DFT results

According to DFT-PBE, ordered Rb$_{0.5}$K$_{0.5}$LaTe$_2$ (space group C2/m, monoclinic) has a mean atomic volume of 40.8 Å^3/atom.
According to DFT-PBEsol, Sc$_5$GaN$_6$ (space group P2/m, monoclinic) has a calculated direct gap E$_g$,dir of 0.219 eV.
At the DFT (LDA) level, ordered PbZr$_{0.5}$Ti$_{0.5}$O$_3$ (space group R3m, rhombohedral) shows a calculated direct gap E$_g$,dir of 2.675 eV.
According to DFT-PBE, SiGe$_5$ (space group P3m1, trigonal) has a ρ of 4.672 g/cm^3, an avg. NN distance r$_{NN}$ of 2.455 Å, a unit-cell parameter a of 4.032 Å, a cell parameter along the c axis of 9.876 Å and a mean distance between the silicon site and the 4 closest atoms of 2.447 Å.
In experiments on NiI2 (R-3m), the ordered moment is 1.6 μB (for Ni, at 4.2 K). According to DFT (LDA), CdCl2-type NiI$_2$ (space group R-3m, rhombohedral) (remark: not the ground state) has a largest local spin magnetic moment μ$_{spin}$ of 1.135 μB.
As measured, unstrained VMoO5 (P4/n) has a volume of 13.30 Å³/atom (diffraction). At the rev-vdW-DF2 level, VMoO5 (space group P4/n) (-1.2% biaxial strain in the (001) plane) shows a mean atomic volume of 13.2 Å^3/atom.
At the MACE-MPA-0 (machine-learned potential) level, V$_3$MoNi$_8$ (space group C2/m, monoclinic) shows a formation enthalpy of -0.19 eV/atom.
In the lab, unstrained CdSe (P63mc) shows a volume of 28.05 Å³/atom (diffraction). At the bond-order (force field) level, zinc-blende CdSe (space group F-43m, cubic) (+1.5% uniaxial strain along [001]) shows a mean atomic volume of 27.7 Å^3/atom.
According to DFT-PBEsol, CsSnIBr$_2$ (space group P4/mmm, tetragonal) (+1% uniaxial strain along [110]) has an energy difference ΔE with respect to the unstrained lattice of 0.246 meV per atom and an axial stress under uniaxial loading (tensile positive) of 0.206 GPa.
At the DFT-PBE level, ordered KCl$_{0.5}$Br$_{0.5}$ (space group P4mm, tetragonal) shows an average electron effective mass of 0.37 m₀.
Measurements on Ta2O5 (phase not stated) find a density of 8.02 g/cm³. According to DFT-r2SCAN, Ta$_2$O$_5$ (space group Pmm2, orthorhombic) has a unit-cell parameter a of 3.839 Å, a cell parameter along the b axis of 7.335 Å, a cell parameter along the c axis of 6.198 Å, a ρ of 8.409 g/cm^3, an avg. NN distance r$_{NN}$ of 1.937 Å and a shortest center-to-vertex distance in the Ta coordination polyhedron of 1.920 Å.
According to PET-OMat-S (machine-learned potential), Mn$_3$Cu$_3$ZnAl$_5$ (space group P4mm, tetragonal) (-1.6% uniaxial strain along [100]) has an energy difference ΔE with respect to the unstrained lattice of 1.637 meV per atom and an axial stress under uniaxial loading (tensile positive) of -2.533 GPa.
At the PBE+SOC level, rock-salt LaAs (remark: doubtful) shows a N(E) within ~0.2 eV of E$_F$ of 0.096 states/eV per atom.
At the DFT-r2SCAN level, TiSi$_2$O$_6$ (space group C222, orthorhombic) (-1.6% uniaxial strain along [010]) shows a calculated band gap of 4.65 eV.
According to DFT-PBE, CdPbSeTe (space group Pmm2, orthorhombic) (on the lattice of CdHgSeTe) has a frequency of the lowest Γ-point optical mode (negative values denote imaginary frequencies) of -30.71 cm⁻¹.
According to DFT-PBE, CdSnO$_3$ (space group R32, rhombohedral) has an average electron effective mass of 0.15 m₀.
At the DFT-PBE level, Ga4SnO8 (space group C2/m) (+4.5% biaxial strain in the (100) plane) shows an energy difference ΔE with respect to the unstrained lattice of 38.63 meV per atom and a direction-averaged in-plane stress σ$_{ip}$ (positive for tension) of 11.21 GPa.
According to PBE+D3, Al2AsP (space group P3m1) (+3% biaxial strain in the (10-10) plane) has a mean atomic volume of 22.8 Å^3/atom.
According to DFT-PBE, Mg4MnO5 (space group R-3m) (+1.6% uniaxial strain along [0001]) has a largest local spin magnetic moment μ$_{spin}$ of 4.436 μB, an energy difference ΔE with respect to the unstrained lattice of 2.208 meV per atom and an axial stress under uniaxial loading (tensile positive) of 4.704 GPa.
At the DFT-PBE level, Bi$_3$Sb$_5$ (space group Cm, monoclinic) (Cm order with 58% unlike pairs) shows a calculated band gap of 0.00 eV.
According to SCAN, Sr$_2$TiNbO$_6$ (space group P4/mmm, tetragonal) has a calculated band gap of 0.00 eV.
At the DFT-r2SCAN level, K2RbBiF6 (space group Fm-3m) shows a calculated direct gap E$_g$,dir of 4.955 eV.
At the PBE+D3(BJ) level, TlLiOS (space group P4/nmm, tetragonal) shows a frequency of the lowest Γ-point optical mode (negative values denote imaginary frequencies) of -96.85 cm⁻¹.
At the PET-MAD-S 1.6 (machine-learned potential) level, CaAg$_3$ (space group I4/mmm, tetragonal) shows a formation enthalpy of -0.17 eV/atom.
At the revTPSS level, TaNbBi2 (space group Imm2) shows a calculated band gap of 0.00 eV.
According to DFT (LDA), an isolated sheet of ordered CdSe$_{0.5}$S$_{0.5}$ has an electron affinity (EA) of 4.99 eV.
At the DFT-PBEsol level, Fe$_3$Pt$_2$Ni$_3$ (space group Pmmm, orthorhombic) (+1% biaxial strain in the (010) plane, other dimensions held) shows an avg. NN distance r$_{NN}$ of 2.583 Å, a shortest center-to-vertex distance in the Pt coordination polyhedron of 2.580 Å and a maximum distance from Pt to its first-shell neighbors of 2.595 Å.
Experimentally, NaHSO4 (triclinic, P-1) has a formation enthalpy of -269.2 kcal/mol. According to DFT-r2SCAN, beta-NaHSO$_4$ has a formation enthalpy of -1.66 eV/atom.
At the DFT-HSE06 level, In2SeS (space group P-3m1) (-4.5% biaxial strain in the (0001) plane) shows a calculated direct gap E$_g$,dir of 2.031 eV.
When BaZr0.5Ti0.5O3 (alloy, Pm-3m) is measured, the band gap is 3.3 eV (diffuse reflectance). At the SCAN level, ordered BaZr$_{0.5}$Ti$_{0.5}$O$_3$ (space group P4/mmm, tetragonal) shows a calculated band gap of 2.10 eV.
When InAs (F-43m) is measured, the bulk modulus is 58 GPa (300 K). At the r2SCAN+rVV10 level, InAs (space group Pa-3, cubic) shows a B$_0$ of 59 GPa.
At the DFT-PBE level, PtBiTe (space group P2$_1$3, cubic) (+1% biaxial strain in the (001) plane, other dimensions held) shows an avg. NN distance r$_{NN}$ of 2.801 Å, a shortest center-to-vertex distance in the Bi coordination polyhedron of 2.838 Å and a maximum distance from Bi to its first-shell neighbors of 3.034 Å.